r2SCAN meta-GGA gives tetragonal Nb4VTe4 [#87] a crystallographic density D_x of 7.43 g/cm^3, an E_hull (compound itself excluded from the hull) of 47 meV/atom, a cohesive energy (E_coh) of 4.84 eV per atom and an electronic density of states at the Fermi level N(E_F) of 0.39 per eV per atom. r2SCAN meta-GGA predicts that wurtzite CdS [#186] has a crystallographic density D_x of 4.72 g/cm^3, an E_hull (compound itself excluded from the hull) of -416 meV/atom and a cohesive energy (E_coh) of 2.82 eV per atom. When it is measured, the density is 4.82 g/cm³ (hexagonal, 298 K) and the cohesive energy is 128 kcal/mol. r2SCAN meta-GGA predicts that monoclinic NaLiBe2F6 [#15] has a theoretical bandgap energy of 8.77 eV. r2SCAN meta-GGA gives AlB2-type TaB2 [#191] a room-temperature resistivity of 11.8 μΩ-cm. As measured, it has a resistivity of 14 μΩ cm (295 K, handbook value). rev-vdW-DF2 gives PtTeSe [P3m1] a V/N of 22.6 Å^3/atom. r2SCAN+rVV10 predicts that orthorhombic RbF3 [#63] has an enthalpy of formation of -1.59 eV per atom. r2SCAN+rVV10 predicts that tetragonal CsBiTe [#129] has an enthalpy of formation of -0.54 eV per atom. DFT (PBEsol) gives antifluorite Be2B a crystallographic density D_x of 2.03 g/cm^3 and an electronic density of states at the Fermi level N(E_F) of 0.25 per eV per atom. Experimentally, it has a density of 1.89 g/cm³ (cubic). r2SCAN meta-GGA predicts that hexagonal KReN2 [#194] has a magnetic moment of 0.00 μ_B/atom. HSE06 hybrid DFT gives monoclinic SrCaCdO3 [#12] a magnetic moment of 0.00 μ_B/atom. r2SCAN meta-GGA gives HfOF2 [P3121] an ε_s of 8.9. r2SCAN meta-GGA predicts that cubic PaON [#216] has a theoretical bandgap energy of 2.41 eV. r2SCAN+rVV10 gives 2H-SnS2 [#164] a theoretical Kane parameter E_p for the transition across the lowest direct bandgap of 0.19 eV and a theoretical optical absorption edge minus bandgap of 0.51 eV. r2SCAN+D4 predicts that orthorhombic ScOBr [#63] has an enthalpy of formation of -3.08 eV per atom. r2SCAN+rVV10 predicts that Mg3BiN [Pm-3m] has an ε_s of 26.1. DFT (PBE) predicts that rhombohedral Na2LiHSe2 [#160] has a theoretical bandgap energy of 2.28 eV. an independent-particle absorption spectrum (r2SCAN+rVV10, shifted to HSE06's gap) predicts that monoclinic SiClF2 [#14] has a double refraction for 589 nm light of 0.182, a refractive index n (λ = 589 nm) of 1.69 and a theoretical optical absorption edge minus bandgap of 0.02 eV. PET-MAD, harmonic (on a structure that the potential relaxed and DFT didn't) predicts that hexagonal Sr2Pd2GeP [#187] has a lowest Γ-point optical phonon frequency from a machine-learned potential (negative if imaginary) of 59 cm⁻¹, a maximum phonon frequency at Γ from a machine-learned interatomic potential (no NAC) of 265 cm⁻¹, a lowest cell-doubling zone-boundary phonon frequency (MLIP, imaginary modes shown as negative) of 37 cm⁻¹, a MLIP minimum phonon frequency ω_min (negative if imaginary, otherwise 0) of 0 cm⁻¹, a highest phonon frequency from a machine-learned interatomic potential of 283 cm⁻¹ and a first moment of the normalised phonon DOS from a machine-learned potential of 137 cm⁻¹. r2SCAN meta-GGA gives tetragonal CaZn2Al2 [#139] a current spin polarization (I_maj − I_min)/(I_maj + I_min) of 0.0 %. DFT (PBE) predicts that tetragonal KRh2In4 [#123] has an enthalpy of formation of -0.18 eV per atom. r2SCAN+rVV10 gives trigonal Li2PbSe2 [#164] a V/N of 22.6 Å^3/atom. HSE06 hybrid DFT predicts that spinel HgCr2O4 has a theoretical minimum direct energy gap of 3.13 eV and a crystallographic density D_x of 7.52 g/cm^3. When it is measured, the density is 7540 kg/m³ (cubic F). r2SCAN meta-GGA predicts that trigonal TiRe2 [#164] has a root mean square Fermi velocity of 6.64 10⁵ m/s. linear response in PBEsol gives orthorhombic ScGe2 [#63] a total EPC strength of 0.43.